Calculated properties

Q: What does DFT-PBE give for orthorhombic LaCoO2Se (No. 25)?
A: The volume is 16.2 Å³/atom.

Task: estimate the AM05 result for trigonal PbSi5Ge6 (No. 156) (+1% uniaxial strain along [0001]).
Answer: volume 23.1 Å³/atom

Q: What does DFT-PBEsol give for orthorhombic perovskite CaRuO3 (-0.8% uniaxial strain along [100])?
A: The volume is 11.1 Å³/atom.
Experimentally, unstrained CaRuO3 (Pnma) has a volume of 11.29 Å³/atom (diffraction).

Q: What does DFT-PBE give for rhombohedral ordered In0.6Ga0.4Sb0.4As0.6 (No. 160)?
A: The volume is 29.9 Å³/atom.